DFT results

We ran HSE06 on Mo5RuGe2 (No. 115) and found that its average volume per atom is 15 Å^3/atom.
We ran r2SCAN+D4 on C4H5BrN2O (No. 2) (pressurized to 2 GPa) and found that its average volume per atom is 10 Å^3/atom. Experiment gives C4H5BrN2O (P-1) at ambient pressure a volume of 11.53 Å³/atom (293 K, diffraction).
We ran PBEsol on Ti6Pb2O (No. 164) and found that its average volume per atom is 16 Å^3/atom.
When CuAlO2 (No. 122) is calculated with PBEsol, the average volume per atom is 11 Å^3/atom. When CuAlO2 (R-3m) is measured, the volume is 10.04 Å³/atom (diffraction).
When CaNi2AlSi (I-4m2) is calculated with PBEsol, the average volume per atom is 16 Å^3/atom.
We ran r2SCAN+SOC on ZrPo (P63/mmc) (+0.5% uniaxial strain along [1-100]) and found that its average volume per atom is 26 Å^3/atom. Experiment gives unstrained ZrPo (P63/mmc) a volume of 24.30 Å³/atom (diffraction).
When BaSb3 (No. 14) ((001) biaxial strain, ε = -2.4%) is calculated with PET-MAD-S 1.6 (machine-learned potential), the average volume per atom is 36 Å^3/atom.
When Hf3Zr5Zn2 (No. 38) is calculated with r2SCAN, the average volume per atom is 21 Å^3/atom.
When KTlO (C2/m) is calculated with PBEsol, the average volume per atom is 23 Å^3/atom. In the lab, KTlO (C2/m) shows a volume of 23.41 Å³/atom (diffraction).
We ran PBEsol on In4Pd6SnPb (No. 12) ((100) biaxial strain, ε = +1%) and found that its average volume per atom is 18 Å^3/atom.
When NbAu5 (Cmmm) (-1% biaxial strain in the (001) plane) is calculated with PET-OMat-S (machine-learned potential), the average volume per atom is 18 Å^3/atom.
When NbIr2Al5 (No. 139) is calculated with r2SCAN, the average volume per atom is 15 Å^3/atom.
We ran LAK on cubic YSn3 and found that its average volume per atom is 27 Å^3/atom.
We ran PBEsol on Pd2Si (No. 189) (under uniaxial strain of +0.75% in the [11-20] direction) and found that its average volume per atom is 14 Å^3/atom. Measurements on unstrained Pd2Si (P-62m) find a volume of 13.94 Å³/atom (diffraction).
When Y3GaO6 (No. 36) (pressurized to 2.5 GPa) is calculated with PBEsol, the average volume per atom is 13 Å^3/atom.
We ran r2SCAN+SOC on Ti2InAl (P4/mmm) and found that its average volume per atom is 17 Å^3/atom.
We ran GFN1-xTB (tight binding) on GeBi6Te10 (R-3m) (-2.4% biaxial strain in the (0001) plane) and found that its average volume per atom is 29 Å^3/atom.
When SrSnZr2O6 (No. 146) is calculated with HSE06, the average volume per atom is 16 Å^3/atom.
We ran HSE06 on CsFeI3 (No. 194) (ferromagnetic) and found that its average volume per atom is 41 Å^3/atom.
When BaZrNi2Sb2 (No. 160) is calculated with r2SCAN, the average volume per atom is 24 Å^3/atom.
We ran Stillinger-Weber (force field) on Hg7Se6Te (R3m) (at 1.5 GPa) and found that its average volume per atom is 28 Å^3/atom.
When BeSnSi2As4 (No. 82) is calculated with r2SCAN, the average volume per atom is 22 Å^3/atom.
We ran PET-MAD-S 1.6 (machine-learned potential) on K2CaZrSe4 (No. 10) and found that its average volume per atom is 28 Å^3/atom.
We ran r2SCAN+D4 on Al4PAs3 (Amm2) and found that its average volume per atom is 22 Å^3/atom.
When Co2NiIrAl4 (No. 25) is calculated with PBEsol, the average volume per atom is 12 Å^3/atom.
When Cs2Rb2KCuSb2 (R-3m) (+1% biaxial strain in the (10-10) plane) is calculated with HSE06, the average volume per atom is 42 Å^3/atom.
When PbGe3O8 (Immm) is calculated with r2SCAN, the average volume per atom is 10 Å^3/atom.
When La8Cu2Ag (No. 12) is calculated with r2SCAN, the average volume per atom is 31 Å^3/atom.
We ran LDA on TiReSTe3 (P3m1) and found that its average volume per atom is 23 Å^3/atom.
When Cs2Li4UO6 (No. 164) is calculated with HSE06, the average volume per atom is 15 Å^3/atom.
When Ca2PdAu3Cd2 (No. 156) is calculated with MACE-MPA-0 (machine-learned potential), the average volume per atom is 22 Å^3/atom.
When NaLiSc2S4 (P3m1) (-4.5% biaxial strain in the (0001) plane) is calculated with r2SCAN, the average volume per atom is 18 Å^3/atom.